Computed values

r2SCAN+D4 gives Ta2Se (P4/nmm) a formation energy of -0.5 eV per atom.
r2SCAN predicts that Ca8Sn (I4/mmm) has a bulk modulus of 22 GPa.
In experiments on SrIrO3 (Pnma), the band gap is 0 eV (a metal, no gap). HSE06 gives SrIrO3 (P6322) a computed band gap of 0.0 eV.
r2SCAN+rVV10 predicts that a (131)-oriented surface of Mg10Sb2Te7 (C2) has a surface energy of 0.5 J/m².
r2SCAN+rVV10 predicts that Ag2SiSe3 (Cmc21) has a volume of 24 Å³ per atom.
r2SCAN gives MgRh2Sn2 (P-3m1) a shear modulus of 54 GPa and a Young's modulus of 142 GPa.
r2SCAN gives BeAl2GeAs4 (I-42m) a magnetic moment of 0.0 μB per atom.
r2SCAN+rVV10 gives RbGa3F8 (P-1) a magnetic moment of 0.0 μB per atom.
r2SCAN+D4 predicts that Bi4Se2S (R-3m) has a shear modulus of 17 GPa and a Young's modulus of 44 GPa.
r2SCAN+rVV10 predicts that TlDyP2Se6 (P21) has a shear modulus of 16 GPa and a Young's modulus of 40 GPa.
r2SCAN+U predicts that Co4B6O13 (I-43m) has a computed band gap of 3.6 eV.
r2SCAN gives a (01-12)-oriented surface of BaNb2O6 (P-3) a surface energy of 0.6 J/m².
r2SCAN gives Si6O5(PO4)5 (P1) a shear modulus of 64 GPa and a Young's modulus of 153 GPa.
r2SCAN gives LaIr2Zn2 (P4/mmm) a density of 11.49 g/cm³, an energy above competing phases of 40 meV/atom, a cohesive energy of 4.78 eV/atom and a states at Fermi level of 0.46 per eV per atom.
r2SCAN gives HfGe2MoTe3O2F16 (P1) an electronic permittivity by r2SCAN of 3.14.
r2SCAN predicts that Mo2Ga3 (P4/mbm) has a magnetic moment of 0.0 μB per atom.